compound  space group  functional  remark  atomic volume [A^3/atom]  measured
orthorhombic IrCu  Pmmn, orthorhombic  r2SCAN meta-GGA  -  13.2  -
hexagonal Hf3IrAl3Si2  P-62m, hexagonal  r2SCAN meta-GGA  -  16.4  -
hcp cobalt  P6_3/mmc, hexagonal  DFT (PBEsol)  -  10.3  volume 11.08 Å³/atom (diffraction)
rhombohedral Ag6AsPO8  R3, rhombohedral  r2SCAN meta-GGA  -  14.1  -
trigonal AgAl5  P-3m1, trigonal  EAM (force field)  -  16.6  -
cubic PdZn3  Pm-3m, cubic  PET-OMat-S (machine-learned potential)  -  14.5  -
YScPd2Ga2  P-3m1  PET-OMat-S (machine-learned potential)  -  18.9  -
trigonal ZrTa7C4  P3m1, trigonal  HSE06 hybrid DFT  -  14.1  -
tetragonal BaLa3  P4/mmm, tetragonal  r2SCAN meta-GGA  -  41.8  -
monoclinic Cs6Ag3AuI2  C2, monoclinic  DFT (PBEsol)  -  52.1  -
rhombohedral perovskite lanthanum chromium oxide  -  r2SCAN meta-GGA  not the ground state  11.8  volume 11.79 Å³/atom (diffraction)
tetragonal MgCN2 (magnesium cyanamide)  I-42d, tetragonal  DFT (PBEsol)  -  13.9  -
SrPtSn3  Fmm2  SevenNet-l3i5 (machine-learned potential)  -  27.1  -
orthorhombic Y2IrNiAl  Imm2, orthorhombic  r2SCAN meta-GGA  -  19.4  -
Co7Pt  Immm  DFT (PBEsol)  -  11.1  -
orthorhombic BeHg2S3  Cmc2_1, orthorhombic  optPBE-vdW  -  22.1  -
monoclinic Ir2In5  C2/c, monoclinic  PET-OMAD-S (machine-learned potential)  -  20.3  -
Rb2NiSb2  Cmcm  r2SCAN meta-GGA  -  34.4  -
orthorhombic BaNiSi  Cmce, orthorhombic  r2SCAN+rVV10  -  23.9  -
tetragonal YB4 (yttrium tetraboride)  P4/mbm, tetragonal  r2SCAN meta-GGA  -  10.1  volume 10.16 Å³/atom (diffraction)
rhombohedral FeIr2Pd  R3m, rhombohedral  r2SCAN meta-GGA  doubtful  13.9  -
orthorhombic CaMg5Ag2  Immm, orthorhombic  MACE-MPA-0 (machine-learned potential)  -  23.6  -
tetragonal Ba2TeH2  I4/mmm, tetragonal  r2SCAN meta-GGA  -  27.0  -
orthorhombic TaVSe5  Pmn2_1, orthorhombic  r2SCAN+D3(BJ)  -  30.2  -
LaYAuZn  P4mm  DFT (PBEsol)  -  23.7  -
rhombohedral Na2LiAu3C6  R32, rhombohedral  DFT (PBEsol)  -  19.3  -
Cs2PdH2  Pnnm  HSE06 hybrid DFT  -  33.5  -
MnNi3  P63/mmc  MEAM (force field)  -  11.3  MnNi3 (Pm-3m): volume 11.60 Å³/atom (diffraction)
tetragonal Y5PtZn4  P4/mmm, tetragonal  r2SCAN meta-GGA  -  22.3  -
orthorhombic La2CuAuIn6  Amm2, orthorhombic  r2SCAN meta-GGA  -  24.7  -
orthorhombic BaSr2Au3Zn6Ga3  Fmm2, orthorhombic  r2SCAN meta-GGA  -  21.2  -
orthorhombic La4PSbAs2  Cmmm, orthorhombic  r2SCAN meta-GGA  -  30.6  -